Formula; Symmetry; Case; expt.; Method; Remark; Result
Co1 Ge1 La2 Si1; Cm; [100] axis strained uniaxially by -2.4%; -; r2SCAN meta-GGA; -; calculated band gap 0.00 eV
La3Au3Sb2AsH3; R3; -; -; PET-MAD-S 1.6 (machine-learned potential); -; volume 20.2 Å³ per atom
Al1 Lu4 Mg3; P4/mmm; (001) biaxial strain, ε = +1.2%; -; HSE06 hybrid DFT; -; "density of states within about 0.2 eV of the Fermi level 0.568 states/eV per atom; energy relative to the unstrained cell 1.461 meV/atom; mean in-plane stress, positive in tension 0.769 GPa"
Al1 In1 Ir2 Mg2 Ti2; P-4m2; (001) biaxial strain, ε = -0.5%; -; HSE06 hybrid DFT; -; "lattice constant a 4.411 Å; lattice constant c 6.404 Å; density 8.936 g/cm³; mean distance to the nearest neighbour 2.696 Å; shortest distance from Ti to its first shell of neighbours 2.667 Å; longest distance from Ti to its first shell of neighbours 3.202 Å"
Ag1 Au4 Sb1 Sn2; Pmm2; -; -; PET-MAD-S 1.6 (machine-learned potential); doubtful: it relaxed to a cell whose proportions differ from the given one's by over 8%; volume 22.1 Å³ per atom
Co1 Ni1 Si2; Pmc2_1; (001) biaxial strain, ε = -1%; -; PET-OMat-S (machine-learned potential); -; volume 11.8 Å³ per atom
Au1 La1 Si1 Zn2; Imm2; [100] axis strained uniaxially by -2.4%; -; r2SCAN meta-GGA; -; volume 19.2 Å³ per atom
Fe1 Pt2 Ti1; I4/mmm; -; -; HSE06 hybrid DFT; -; volume 14.6 Å³ per atom
Hf1 O2; Pbcn; [001] axis strained uniaxially by -0.75%; unstrained Hf1 O2 (monoclinic, P21/c): smallest direct gap = 5.61 eV (powder, 300 K, diffuse reflectance); DD-RSH-CAM; -; calculated smallest direct gap 7.577 eV
Zr6FeZn5; Immm; -; -; r2SCAN meta-GGA; doubtful: it includes the strain energy of another functional's geometry; formation energy -0.26 eV per atom
HfPt4Te10; C2/m; at 3 GPa; -; HSE06+D3(BJ); -; calculated band gap 0.00 eV
CaPdCl6; R-3m; on the lattice of SrPdCl6; -; r2SCAN+D3(BJ); -; "mean distance to the nearest neighbour 2.405 Å; mean distance from the Ca site to its 6 nearest neighbours 2.980 Å"
In1 Na1 S1; R-3m; -; -; r2SCAN meta-GGA; -; volume 27.6 Å³ per atom
Sb1 Se3 Sm4; I4/mmm; (001) biaxial strain, ε = -1%; -; GGA-PBEsol; -; "density of states within about 0.2 eV of the Fermi level 4.776 states/eV per atom; spin polarisation near the Fermi level 98.80 %; largest spin moment on one atom 5.590 μB; energy relative to the unstrained cell 2.387 meV/atom; mean in-plane stress, positive in tension -1.530 GPa"
Cr1 F6; R-3; (11-20)-plane biaxial strain: +1.5%, cell clamped out of plane; -; HSE06 hybrid DFT; -; calculated band gap 3.41 eV
epsilon1-Cu3Ge; Pmmn; [010] axis strained uniaxially by +1.6%; -; GGA-PBEsol; -; volume 12.3 Å³ per atom
Cu2 Ga1 Mn1; Fm-3m; input cell with Fm-3m symmetry; -; GGA-PBEsol; -; "density of states within about 0.2 eV of the Fermi level 0.328 states/eV per atom; mean Fermi velocity 7.452 10⁵ m/s; spin polarisation near the Fermi level 0.68 %; shear modulus (Hill average) 34.97 GPa; Young's modulus (Hill average) 96.80 GPa; elastic constant C11 143.0 GPa"
Co2TaSi2; I4/mmm; -; -; RPA@r2SCAN; -; formation energy -0.36 eV per atom
Ga1 In1 La1 Pd2 Sc1; Cm; -; -; r2SCAN meta-GGA; -; calculated band gap 0.00 eV
Ag5 Sn1; Amm2; -; -; vdW-DF; -; density of states within about 0.2 eV of the Fermi level 0.282 states/eV per atom
X2-Sc2SiO5; C2/c; +1.5% biaxial strain in the (001) plane, other dimensions held; -; HSE06 hybrid DFT; -; calculated band gap 6.25 eV
BaNdV2O5; P4/mmm; -; -; r2SCAN meta-GGA; doubtful: the run may have ended in a false, metastable or unconverged electronic or spin state; "density of states within about 0.2 eV of the Fermi level 0.677 states/eV per atom; spin polarisation near the Fermi level 85.85 %; largest spin moment on one atom 2.895 μB"
Al3 In4 Sb7; R3m; (0001)-plane biaxial strain: +3%, cell clamped out of plane; -; r2SCAN meta-GGA; -; calculated band gap 0.29 eV
Pt3TeS3Se2; P3m1; -; -; MVS; -; density of states within about 0.2 eV of the Fermi level 0.081 states/eV per atom
orthorhombic perovskite BaTiO3; -; -; BaTiO3 (P4mm): electron mass = 6.5 m_e; revTPSS; -; mean electron effective mass 0.63 electron masses
In3Al2Sb2As3; Imm2; -; -; r2SCAN meta-GGA; -; mean electron effective mass 0.04 electron masses
PdSe2; Pa-3; at 6 GPa; -; HSE06 hybrid DFT; -; density of states within about 0.4 eV of the Fermi level 0.450 states/eV per atom
Ag1 Cu6; R-3m; -; -; BEEF-vdW; -; formation energy 0.09 eV per atom
C6H12Cl2HgN4Te3; P-1; -; -; rVV10; -; formation energy -0.10 eV per atom
Li2 Sn1 Te3; Imm2; -; -; GGA-PBEsol; -; lowest optical phonon at the zone centre (negative if imaginary) 19.06 cm⁻¹
Cu2 Ga1 Pd1 Sc4; R-3m; (11-20) biaxial strain, ε = -1%; -; r2SCAN meta-GGA; -; volume 17.5 Å³ per atom
L12 TiPd3; Pm-3m; -; -; rVV10; doubtful: the average over energy may be far from the value at the Fermi level itself, and can even change the other way; density of states within about 0.4 eV of the Fermi level 1.027 states/eV per atom